Formula, Symmetry, System, Method, Remark, Result, experiment
CdIn2GeP4, I-42m, -, "the study of doping limits (r2SCAN, against HSE06's band edges)", -, E_CBM − E_pin for n-type doping 0.153 eV; p-type doping limit above the VBM 0.45 eV, -
Mg4NaP3, "R-3m, rhombohedral", -, hybrid DFT (HSE06), -, computed electronic band gap 2.04 eV, -
Al8Mg9Ca3Si12O48, "C2, monoclinic", -, DFT (r2SCAN), -, cell volume per atom 9.7 A^3/atom, -
SnCu4P10, "R3m, rhombohedral", -, r2SCAN+rVV10, -, theoretical density 4.24 g/cm³; energy relative to the most stable decomposition products -19 meV per atom; cohesive energy 3.87 eV/atom, -
Al8Ti24C31F, "P4/mmm, tetragonal", without spin polarization, DFT (r2SCAN), -, computed electronic band gap 0.00 eV, -
K2C2O4, "Pbam, orthorhombic", -, r2SCAN+rVV10, -, cell volume per atom 13.8 A^3/atom, volume 14.35 Å³/atom (diffraction)
NbCuO3F, "P-1, triclinic", -, r2SCAN+rVV10, -, largest site-resolved magnetic moment 0.70 Bohr magnetons; Js 0.00 T; energy by which FM order is favored over the best competing order -8 meV per magnetic atom, -
V7SnSr16O32, "C2/m, monoclinic", -, HSEsol, -, computed electronic band gap 2.56 eV, -
Zr7GeMo16O64, "C2/m, monoclinic", -, rev-vdW-DF2, -, computed electronic band gap 3.11 eV, -
rhombohedral AlLaO3, -, Zn_i, "r2SCAN, against HSE06's band edges", -, depth of the donor charge transition level from the CBM 0.53 eV; EA − EV 4.94 eV; deepest defect level measured from the nearest band edge 1.02 eV, -
Zr4Sr23BaO32, "Cmmm, orthorhombic", -, r2SCAN0, -, theoretical density 4.84 g/cm³; energy relative to the most stable decomposition products 30 meV per atom, -
Ge2As2Se5, "P-3m1, trigonal", -, DFT (r2SCAN), -, high-frequency dielectric constant ε∞ (r2SCAN) 36.53, -
Ba3Zr2O7, I4/mmm, -, hybrid DFT (HSE06), or more, largest principal electron effective mass (HSE06) 50 m_0, -
Al2InN3, "Cmc21, orthorhombic", -, DFT (r2SCAN), -, theoretical density 4.89 g/cm³; energy relative to the most stable decomposition products 42 meV per atom; cohesive energy 5.07 eV/atom, -
Ga2Pd8P, "C2/m, monoclinic", -, DFT (r2SCAN), -, theoretical density 10.39 g/cm³; energy relative to the most stable decomposition products 24 meV per atom; cohesive energy 4.34 eV/atom; D(EF) 0.30 per eV per atom, -
LaCo2Ge2, I4/mmm, -, DFT (r2SCAN), -, theoretical density 7.69 g/cm³; energy relative to the most stable decomposition products -13 meV per atom; cohesive energy 4.75 eV/atom; D(EF) 0.64 per eV per atom, -